Simulation summary

Calculations on fcc palladium hydride with MS2 yield a cell length a of 4.082 Å. Experimentally, PdH (Fm-3m) has a = 4.11 Å (β, NaCl type, extrapolated to stoichiometric PdH). With B3LYP, we obtain for tetragonal Rb₂Cu₂TiS₄ [P4₂/mcm] a cell length a of 5.757 Å and a c-axis lattice parameter of 13.580 Å. In the lab, it shows a = 5.605, c = 13.154 Å (153 K, X-ray diffraction). With vdW-DF2, we obtain for Zn2Mo3O8 [P63mc] a cell length a of 5.933 Å and a c-axis lattice parameter of 10.172 Å. Experimentally, it has a = 5.782, c = 9.934 Å (293 K, diffraction). Calculations on tetragonal WSi2 [I4/mmm] with revPBE yield a cell length a of 3.239 Å and a c-axis lattice parameter of 7.889 Å. Experimentally, it has a = 3.22, c = 7.87 Å (body-centered tetragonal, X-ray diffraction). Calculations on zincblende gallium antimonide [F-43m] with HSE06+D3 yield a cell length a of 6.049 Å. In experiments on GaSb (F-43m), a = 6.096 Å (300 K). With vdW-DF-cx, we obtain for cubic BST50 [Fm-3m] a cell length a of 7.882 Å. Calculations on perovskite KCuF3 [I4/mcm] with r2SCAN0 yield a cell length a of 5.804 Å and a c-axis lattice parameter of 7.801 Å. Measurements on it find a = 5.855, c = 7.85 Å (tetragonal distorted perovskite, 298 K, larger tetragonal cell, X-ray powder diffraction). Calculations on lorandite (TlAsS₂) with AM05 yield a cell length a of 6.185 Å, a lattice parameter b of 11.400 Å, a c-axis lattice parameter of 12.568 Å and a unit cell parameter beta of 105.16 degrees.